Computed values

tetragonal Hf3Mn2Ag (P4/mmm), P = 10 GPa / OFR2 / V/N: 15.6 A^3/atom
MgZnSe2 (R3m), +0.8% biaxial strain in the (10-10) plane / r²SCAN / V/N: 24.7 A^3/atom
Sr (Im-3m) / r2SCAN+rVV10 / V/N: 54.3 A^3/atom [experiment: Sr (Fm-3m): volume = 56.32 Å³/atom (diffraction)]
tetradymite-type Bi2Se2Te / rVV10 / V/N: 31.9 A^3/atom [experiment: volume = 29.43 Å³/atom (diffraction)]
cubic LaAu5 (F-43m) / HSE / V/N: 20.4 A^3/atom
Sr4PBiO (I4mm) / revTPSS / V/N: 29.6 A^3/atom
In4N3P (Cc) / GGA-PBEsol / V/N: 17.6 A^3/atom
rhombohedral Ga5Al2As5Sb2 (R3m) / PET-OMAD-S+D3(BJ) (machine-learned potential) / V/N: 23.6 A^3/atom
cubic Nb6FeRu (Pm-3) / PET-OMat-S (machine-learned potential) / V/N: 17.0 A^3/atom
cubic ZnO (Pm-3m) / SCAN+rVV10 / V/N: 9.1 A^3/atom [experiment: ZnO (P63mc): volume = 11.90 Å³/atom (298 K, diffraction)]
Cr6FeNi5 (Immm) / GGA-PBEsol / V/N: 11.3 A^3/atom
rhombohedral La2Co2Ge (R-3m) / r²SCAN / V/N: 24.5 A^3/atom
rhombohedral TmInTe2 (R-3m) / MACE-MPA-0 (machine-learned potential) / V/N: 33.9 A^3/atom
tetragonal BeRuSi (I4mm) / r²SCAN / V/N: 11.1 A^3/atom
orthorhombic LaRu2Si (Cmcm), P = 8 GPa / PET-MAD-S 1.6 (machine-learned potential) / V/N: 18.0 A^3/atom
trigonal Rb2Pb2PAs (P3m1) / r²SCAN / V/N: 34.4 A^3/atom
rhombohedral Sn5S3SeTe (R3m) / SevenNet-l3i5 (machine-learned potential) / V/N: 27.4 A^3/atom
Nb3VAu2 (P-1) / PET-OMAD-S (machine-learned potential) / V/N: 16.5 A^3/atom
orthorhombic SrPd2In (Pmmn) / r²SCAN / V/N: 23.9 A^3/atom
monoclinic Y2Zr2Se3S3 (Pm) / r2SCAN+SOC / V/N: 25.7 A^3/atom
alpha-Sn (Fd-3m) / PET-OMat-S (machine-learned potential) / V/N: 36.8 A^3/atom [experiment: volume = 34.19 Å³/atom (diffraction)]
monoclinic Li4SiGeS6 (Cm), (001) plane strained biaxially by -1.5% / PET-MAD-S 1.6 (machine-learned potential) / V/N: 19.3 A^3/atom
orthorhombic Ga4AlAs2Sb3 (Imm2) / r²SCAN / V/N: 26.4 A^3/atom
monoclinic Mg4ZnSe2Te3 (Cm) / GGA-PBEsol / V/N: 29.3 A^3/atom